Simulation summary

| crystal | symmetry | system | functional | remark | result | measured |
|---|---|---|---|---|---|---|
| rutile TiO2 | P42/mnm | neutral Li interstitial, 24-atom cell | DFT-PBEsol | doubtful | total spin magnetic moment of the cell 0.145 μ_B; largest on-site spin moment 0.021 μ_B | - |
| Cs1 Ga1 S1 Te1 | Cc | - | PET-OMat-S+D3(BJ) (machine-learned potential) | doubtful: the cell and its end members may not have kept one structure | energy of mixing ΔE_mix (reference states: CsGaS2 and CsGaTe2, both in space group C2/c) 10.32 meV atom⁻¹ | - |
| Cd3 Se2 Te2 Zn1 | Cmm2 | - | PBEsol+D3 | - | average electron effective mass 0.06 m_0 | - |
| La1 Pd2 Zn1 | P63/mmc | neutral C_i, 32-atom cell, from the pure elements | DFT-PBE | doubtful: it includes the strain energy of another functional's geometry | formation energy 2.62 eV | - |
| beta-tin | I41/amd | (100)-oriented surface, 17.5 Å film | DFT-PBEsol | - | average nearest-neighbor distance 2.987 Å; slab thickness between the outermost nuclei 14.73 Å; smallest interatomic separation 2.984 Å | - |
| CuPt-ordered Ga2PAs | R3m | (11-20) surface, 4.0 Å film | WC | - | calculated direct band gap 1.853 eV | GaP0.5As0.5 (alloy, F-43m): smallest direct gap = 2.04 eV (polycrystal, 1e+17 carriers per cm³, 300 K, electroreflectance) |
| Cu4 Sc1 Y3 | Im-3m | neutral Y_Cu, 32-atom cell, from the pure elements | PET-MAD-S 1.6 (machine-learned potential) | - | formation energy 2.24 eV | - |
| Cd1 Cu1 Hf1 O6 Sn1 | R3 | - | DFT-PBE | doubtful: a missing or small moment may come from starting with too little spin, or none | DOS near EF (about ±0.4 eV) 0.394 states/eV per atom; largest on-site spin moment 0.000 μ_B | - |
| Hf1 Nb3 O12 Sr4 | P-1 | - | DFT-PBEsol | - | ΔHf -3.09 eV atom⁻¹ | - |
| Ga2 Ge1 Li2 Si1 | P-4m2 | neutral Ga_Si, 24-atom cell, from the pure elements | DFT (r2SCAN) | - | formation energy -0.25 eV | - |
| Ag | Fm-3m | (111) surface, 16.8 Å film | DFT (LDA) | - | DOS near EF (about ±0.2 eV) 0.289 states/eV per atom | - |
| C1 Cd1 S1 Si1 | P3m1 | (11-20)-oriented surface, 8.3 Å film | DFT-PBEsol | - | average nearest-neighbor distance 2.032 Å; slab thickness between the outermost nuclei 7.897 Å; smallest interatomic separation 1.775 Å | - |
| Ba2Pd4PNSb2 | P4mm | - | LAK | doubtful | DOS near EF (about ±0.4 eV) 0.355 states/eV per atom | - |
| Al1 As3 In2 | I-4m2 | (100)-oriented surface, 4.2 Å film | DFT (r2SCAN) | - | calculated direct band gap 1.936 eV | - |
| B1 lutetium nitride | - | - | DFT-PBE | - | mean atomic volume 13.3 Å3/atom | volume = 13.53 Å³/atom (diffraction) |
| C2 Fe1 N2 S2 | C2/m | isolated sheet, 2 layers | rev-vdW-DF2 | - | DOS near EF (about ±0.2 eV) 0.449 states/eV per atom; spin polarization around the Fermi energy -86.59 %; largest on-site spin moment 3.373 μ_B | - |
| C1 N4 Si2 | Aea2 | (100)-oriented surface, 5.5 Å film | HSE06@PBE | - | ionisation energy 7.31 eV | - |
| Cu1 Ru3 | Pm-3m | (111)-oriented surface, 8.6 Å film | DFT (r2SCAN) | - | DOS near EF (about ±0.2 eV) 0.985 states/eV per atom; spin polarization around the Fermi energy 19.37 %; largest on-site spin moment 0.836 μ_B | - |
| LiAlO2 (lithium aluminate) | P41212 | (001)-oriented surface, 6.3 Å film | LAK | doubtful: it includes the strain energy of another functional's geometry | specific surface energy 1.79 J/m2 | - |
| CrF2 (chromium(II) fluoride) | P21/c | - | DFT-PBEsol | - | mean atomic volume 12.9 Å3/atom | volume = 12.96 Å³/atom (diffraction) |
| HfSiO4 (hafnium silicate) | Cmmm | (010)-oriented surface, 6.5 Å film | PET-OMat-S+D3(BJ) (machine-learned potential) | - | specific surface energy 1.29 J/m2 | - |
| MnPS3 (manganese phosphorus trisulfide) | C2/m | - | DFT (LDA) | not the ground state | largest on-site spin moment 4.399 μ_B | ordered moment = 4.43 μB (monoclinic layered, antiferromagnetic, for Mn, neutron powder diffraction) |
| As1 Ga1 Ni1 Pd1 | Pmn21 | (100)-oriented surface, 3.5 Å film | DFT-PBEsol | - | DOS near EF (about ±0.2 eV) 0.449 states/eV per atom | - |
| GaN | - | (10-10) film, about 11 Å thick, with Al for the outermost Ga | DFT-PBEsol | - | ionisation energy 5.52 eV | - |